Calculated properties

formula, space group, case, theory, atomic volume [Å³ per atom], measured
NiAl, P213, -, SevenNet-l3i5 (machine-learned potential), 12.3, NiAl (Pm-3m): volume = 11.96 Å³/atom (diffraction)
trigonal ordered Mg0.5Hg0.5S0.25Se0.75, P3m1, -, PET-OMAD-S (machine-learned potential), 26.5, -
monoclinic AlB5P5As, Pm, -, PET-OMat-S (machine-learned potential), 13.4, -
rhombohedral BaMgCu2, R-3m, -, BEEF-vdW, 25.7, -
hexagonal NbMo2Se2Te4, P-6m2, -, r²SCAN+rVV10, 25.3, -
hexagonal HfNb2, P-6m2, -, vdW-DF3-opt1, 18.9, -
hexagonal Nb2WAlC2, P63mc, -, DFT-PBEsol, 12.8, -
lautite (CuAsS), Pnma, -, DFT-PBEsol, 18.9, "volume = 19.35 Å³/atom (298 K, diffraction)"
orthorhombic Y2AgGe, Amm2, -, PET-OMAD-S (machine-learned potential), 23.3, -
rhombohedral CaLa2Ir, R3m, at a pressure of 6 GPa, AM05, 29.9, -
monoclinic YHOSe, P21/m, -, MACE-MPA-0 (machine-learned potential), 17.2, -
cubic MgTiAuZn, F-43m, -, MS2, 16.3, -
cubic IrGe, P213, -, hybrid DFT (HSE06), 14.3, IrGe (Pnma): volume = 15.37 Å³/atom (diffraction)
trigonal WTaSi2C4, P3m1, -, hybrid DFT (HSE06), 11.7, -
tetragonal K2HgSiSe4, I-42m, -, HISS, 27.6, -
Ti5In, P-62m, +0.5% biaxial strain in the (0001) plane, SevenNet-l3i5 (machine-learned potential), 18.2, -
rhombohedral GeSi5C6, R3, -, GFN1-xTB (tight binding), 11.5, -
monoclinic MgCu2SiSeTe3, Cm, under biaxial strain of +0.75% in the (001) plane, HISS, 26.4, -
rhombohedral nickel(II) oxide, R-3m, uniaxially strained by -3% along [1-100], PET-OMat-S (machine-learned potential), 9.3, unstrained NiO (Fm-3m): volume = 9.11 Å³/atom (diffraction)
SnNI, P4/nmm, -, HSE06+D3(BJ), 21.7, -
Ni3Sn-type LaAl3, P63/mmc, -, optB86b-vdW, 22.1, -
Ge4SnTe5, Immm, -, PET-OMAD-S (machine-learned potential), 26.7, -
hexagonal LaGeAl, P-6m2, -, WC, 23.0, LaGeAl (I41md): volume = 23.23 Å³/atom (diffraction)
Sr2Ca2As2S, I4/mmm, -, DFT (LDA), 28.3, -